We ran mBJ on antifluorite lithium oxide ((001)-plane biaxial strain: +2%) and found that its hole effective mass mh* harmonically averaged over directions is 1.742 mₑ.

When ZrWC (P3m1) is calculated with WC, the near-Fermi-level density of states (DOS, window half-width ≈ 0.2 eV) is 0.562 states/eV per atom and the average electron speed at the Fermi level is 2.112 10⁵ m/s.

We ran GGA-PBEsol on Ti2CN (P4/mmm) and found that its phonon-limited in-plane resistivity ρab at 300 K is 14.81 uOhm cm, its ρph(300 K) along c is 12.73 uOhm cm, its electron-phonon coupling strength λ is 0.452 and its electron mean free path λ (300 K) is 7.269 nm.

When CaF2 (Fm-3m) is measured, the band gap is 12.1 eV (bulk). When alpha-calcium fluoride is calculated with PBEsol+D3, the calculated band gap is 7.3 eV.

Experiment gives ZnSe (P63mc) a band gap of 2.87 eV (at 15 K, by transmission spectroscopy, on a single crystal). When wurtzite zinc selenide (P63mc) (under 2 GPa) is calculated with HSE06@PBE, the calculated band gap is 2.6 eV.

When CaPbS2 (P4/mmm) is calculated with rev-vdW-DF2, the V/N is 25 Å³ per atom.

When HfTa2C3 (I4/mmm) is calculated with r²SCAN, the V/N is 12 Å³ per atom.

When ordered AlP0.5Sb0.5 (P-4m2) (under uniaxial strain of +0.75% in the [001] direction) is calculated with LDA, the V/N is 24 Å³ per atom.

We ran GGA-PBE on C15 LaNi2 and found that its near-Fermi-level density of states (DOS, window half-width ≈ 0.2 eV) is 0.602 states/eV per atom.

Experiment gives TiNiSn (half-Heusler, F-43m) an electron mass of 1.9 m_e (polycrystal, 1.3e+19 carriers per cm³, 298 K, density-of-states, derived from Seebeck coefficient and carrier density, minor Ti6Sn5 and Sn phases, Seebeck and Hall). When half-Heusler titanium nickel tin (F-43m) (under 5 GPa) is calculated with GGA-PBEsol, the electron band mass is 0.72 mₑ.

When B3 beryllium telluride (under uniaxial strain of +1% in the [111] direction) is calculated with PBE+SOC, the electron band mass is 0.36 mₑ.

When beta1-PdZn is calculated with MS2, the near-Fermi-level density of states (DOS, window half-width ≈ 0.2 eV) is 0.206 states/eV per atom and the average electron speed at the Fermi level is 10.70 10⁵ m/s.

We ran PET-OMAD-S (machine-learned potential) on ordered In0.75Ga0.25P (P-4m2) and found that its V/N is 24 Å³ per atom.

We ran LDA (VWN) on rock-salt yttrium monoselenide and found that its near-Fermi-level density of states (DOS, window half-width ≈ 0.2 eV) is 0.485 states/eV per atom and its average electron speed at the Fermi level is 8.656 10⁵ m/s.

When Na2HCl (P4/mmm) is calculated with PET-OMAD-S (machine-learned potential) (remark: doubtful: the cell and its end members may not have kept one structure), the enthalpy of mixing ΔH_mix from the Fm-3m end members NaCl and NaH is 62.66 meV atom⁻¹.

When vanadium arsenide (P63/mmc) is calculated with LDA, the V/N is 14 Å³ per atom.